DFT results

MoN (P6_3/mmc), +1.6% biaxial strain in the (0001) plane / PET-OMAD-S (machine-learned potential) / atomic volume: 10.0 Å^3/atom [measured: unstrained MoN (P63mc): volume 10.01 Å³/atom (diffraction)]
HfSn2Se6, sheet, -0.75% biaxial strain in its plane / DFT (PBEsol) / total energy per atom referenced to zero strain: 1.316 meV/atom / average in-plane stress (tensile positive): -0.604 N/m
ordered Hg0.25Zn0.75Se0.5Te0.5 (Pmm2), +1.5% uniaxial strain along [100] / DFT (PBEsol) / first-shell Zn bond distance (max.): 2.617 Å / mean transverse strain ε_trans: -0.472 %
omega-WB2 / DFT (PBEsol) / a-axis lattice constant: 3.000 Å / unit-cell parameter c: 13.94 Å / theoretical density: 12.56 g/cm^3 / average nearest-neighbor distance: 1.932 Å [measured: a = 2.983, c = 13.879 Å (hexagonal); WB2 (hexagonal): density 12.75 g/cm³]
Cs4InNbBr12 (R-3m) / DFT (PBE) / a-axis lattice constant: 7.998 Å / unit-cell parameter c: 39.25 Å / theoretical density: 3.891 g/cm^3 / average nearest-neighbor distance: 2.865 Å
cubic BaTiO3 / HSE06 hybrid DFT / calculated lowest direct bandgap: 3.224 eV [measured: band gap 3.41 eV (thermal gap from high-temperature equilibrium conductivity (above 600 C), conductivity minimum vs PO2)]
Li2BiAsF12 (P-1), -0.5% uniaxial strain along [001] / HSE06@PBE / calculated bandgap energy: 4.93 eV
TaWTe4 (P-6m2) / r²SCAN+rVV10 (remark: doubtful: it includes the strain energy of another functional's geometry) / formation energy: -0.22 eV per atom